HSE06 predicts that Zn2Cd2SeTe3 in C2 (remark: without LO-TO splitting) has a highest phonon wavenumber at q = 0 (without LO–TO splitting) of 193 cm-1. AM05 predicts that CrHfAs₂ in P3̄m1, no. 164 (+2% biaxial strain in the (0001) plane) has a net spin moment of 0.00 μ_B/atom. HSE06 gives GeSi₂ in C2/m, no. 12 (remark: doubtful: it includes the strain energy of another functional's geometry) a formation energy per atom of 0.01 eV atom⁻¹. r²SCAN predicts that CrSe₂ in R3̄m, no. 166 has a computed bandgap of 0.00 eV. Experiment gives CrSe2 (1H (trigonal prismatic) monolayer, P63/mmc) a band gap of 0.75 eV (monolayer, film, nanostructure, scanning tunneling spectroscopy). OFR2 gives Zr₂NiAg in Fm3̄m, no. 225 a formation energy per atom of -0.08 eV atom⁻¹. rVV10 predicts that Cu₂CrS₄ in P4̄2m, no. 111 (+1% biaxial strain in the (001) plane) has a strain energy of 1.473 meV/atom and an avg. in-plane stress (+ = tension) of 1.133 GPa. r²SCAN gives Ga₃AlN₄ in I4̄2m, no. 121 (+2.4% biaxial strain in the (001) plane) a lowest Γ-point phonon frequency excluding acoustic modes (imaginary reported as negative) of 215.6 cm-1, an isotropic average of the lattice thermal conductivity tensor at 300 K of 102.9 W/(m K), a lattice thermal conductivity perpendicular to the c axis at 300 K of 105.0 W/(m K), a κ_L along the c axis at 300 K of 98.64 W/(m K) and a Tr(κ_L)/3 at 300 K with zero isotopic mass variance of 110.4 W/(m K). r²SCAN gives pyrite-type SiN₂ (+1% uniaxial strain along [111]) an ε_s of 10.8. PET-OMAD-S (machine-learned potential) predicts that Cd₂AgAu₅ in I4/mmm, no. 139 has a formation energy per atom of -0.13 eV atom⁻¹. PBEsol gives CaSc₂SnO₆ in R3, no. 146 a density of 4.646 g/cm^3, a ⟨d_NN⟩ of 2.071 angstrom, an a-axis length of 5.433 angstrom, a cell parameter along the c axis of 14.46 angstrom and an average of the 6 shortest interatomic distances from the Sc site of 2.128 angstrom. r²SCAN predicts that RuRh₂Pt in I4̄m2, no. 119 has a density of states within about 0.2 eV of the Fermi energy of 1.169 states/eV per atom, a ⟨v_F⟩ of 4.613 10⁵ m/s, a direction-averaged Drude plasma frequency of 7.734 eV, an in-plane Drude plasma frequency of 8.096 eV, a c-axis Drude plasma frequency of 6.954 eV and a directionally averaged resistivity–mean free path product of 4.622 10⁻¹⁶ Ω m². HSE06 predicts that LiZn2GaAl in F222 has a cell volume per atom of 17.9 Å³/atom. HSE06 gives BeCdSn₂P₄ in I4̄, no. 82 a computed min. direct gap of 1.618 eV. SOGGA predicts that Ti2Mo in Fmmm has a density of states within about 0.2 eV of the Fermi energy of 1.392 states/eV per atom and a ⟨v_F⟩ of 2.768 10⁵ m/s. LDA predicts that Ti3NbGa2N2 in P3m1 has a density of states within about 0.2 eV of the Fermi energy of 0.490 states/eV per atom. r2SCAN+rVV10 gives SnCdTe₂ in P3m1, no. 156 a cell volume per atom of 33.0 Å³/atom. r²SCAN predicts that Zr4IrCu in Cmmm has a density of 8.892 g/cm^3, a ⟨d_NN⟩ of 2.842 angstrom, an a-axis length of 4.662 angstrom, a unit-cell edge length b of 10.72 angstrom, a cell parameter along the c axis of 4.640 angstrom and an average of the 8 shortest interatomic distances from the Ir site of 2.846 angstrom. SCAN gives TaNb₃B₃C in Cm, no. 8 a density of states within about 0.4 eV of the Fermi energy of 0.307 states/eV per atom. HSE06 predicts that YZnPO in R3̄m, no. 166 (+6.75% shear strain between [1-100] and [11-20]) has a computed bandgap of 1.49 eV. optPBE-vdW predicts that Sr₄Sc₄In₃Ga in I4mm, no. 107 (+2% uniaxial strain along [110]) has a cell volume per atom of 31.8 Å³/atom. PET-OMAD-S (machine-learned potential) predicts that V₄As₂CN in P3̄m1, no. 164 (remark: without LO-TO splitting) has a highest phonon wavenumber at q = 0 (without LO–TO splitting) of 666 cm-1. evGW0@r2SCAN predicts that BeAg2SnSe4 in I-4 has a computed bandgap of 1.40 eV. HSE06 gives K2NiF4-type Ba₂ZrO₄ (+4.5% shear strain between [110] and [001]) a computed bandgap of 4.62 eV. r²SCAN predicts that LaRu₂Ga₂B in P4/mmm, no. 123 has a density of states within about 0.2 eV of the Fermi energy of 0.257 states/eV per atom, a direction-averaged Drude plasma frequency of 2.725 eV, an in-plane Drude plasma frequency of 2.705 eV, a c-axis Drude plasma frequency of 2.765 eV, a directionally averaged resistivity–mean free path product of 30.95 10⁻¹⁶ Ω m² and a ρλ figure of merit for basal-plane transport of 29.37 10⁻¹⁶ Ω m². PET-MAD-S 1.6 (machine-learned potential) predicts that GaAl4P5 in I-4 (+1% biaxial strain in the (110) plane) has a cell volume per atom of 20.7 Å³/atom. PBEsol predicts that SrCaSn₂Te₂S₂ in P2/m, no. 10 has a formation energy per atom of -1.00 eV atom⁻¹. r²SCAN gives Na2InBiI6 in R3 (remark: doubtful) an electron effective mass m* of 0.63 m₀. r2SCAN+rVV10 predicts that W₂V₂SSe₇ in P3m1, no. 156 has a density of 7.210 g/cm^3, a ⟨d_NN⟩ of 2.489 angstrom, an a-axis length of 3.298 angstrom, a cell parameter along the c axis of 25.78 angstrom and an average of the 6 shortest interatomic distances from the V site of 2.459 angstrom. PBEsol gives CeOBr in P4/nmm, no. 129 a maximum spin magnetic moment on a single atom of 0.872 Bohr magnetons. PBEsol+SOC gives HfTiNi₂Ge₄ in P4mm, no. 99 (at 10 GPa) a computed bandgap of 0.00 eV. AM05 gives CaPt₂B₂C in I4/mmm, no. 139 a density of states within about 0.2 eV of the Fermi energy of 0.148 states/eV per atom. PBEsol gives Ti₂N in Cmcm, no. 63 a ρ(300 K) of 17.0 μΩ-cm.